Simulation summary

Formula & Space group & Method & Bulk elastic modulus [GPa] & measured \\
\hline
tetragonal ordered Cd0.5Zn0.5Te & No. 122 & DFT (r2SCAN) & 45 & - \\
tetragonal ordered Mg0.2Zn0.8Se & No. 82 & DFT (r2SCAN) & 62 & - \\
hexagonal Cs2TiGe3O9 & No. 176 & DFT (r2SCAN) & 71 & - \\
triclinic CaAsP2 & No. 2 & DFT (r2SCAN) & 52 & - \\
Rb2CO3 & P21/c & r2SCAN+rVV10 & 31 & - \\
orthorhombic CeNi & No. 63 & DFT (r2SCAN) & 55 & bulk modulus 22 GPa (powder, 298 K, X-ray diffraction in a diamond anvil cell) \\
tetragonal Fe7Ni3 & No. 123 & DFT (r2SCAN) & 183 & - \\
trigonal CuScS2 & No. 156 & DFT (PBEsol) & 97 & - \\
Bi(TeO3)I & P21/c & r2SCAN+D4 & 26 & - \\
hexagonal InZr3N2 & No. 194 & r2SCAN+rVV10 & 173 & - \\
hexagonal SrGaSn & No. 194 & DFT (PBEsol) & 42 & - \\
orthorhombic Mg2Ag5Sn & No. 55 & DFT (r2SCAN) & 81 & - \\
cubic Ca26NiO27 & No. 225 & DFT (r2SCAN) & 119 & - \\
orthorhombic Ag2SiSeS2 & No. 44 & r2SCAN+rVV10 & 62 & - \\
hexagonal Hf2TiN3 & No. 194 & DFT (r2SCAN) & 267 & - \\
orthorhombic TcAl6 & No. 63 & DFT (LDA) & 118 & - \\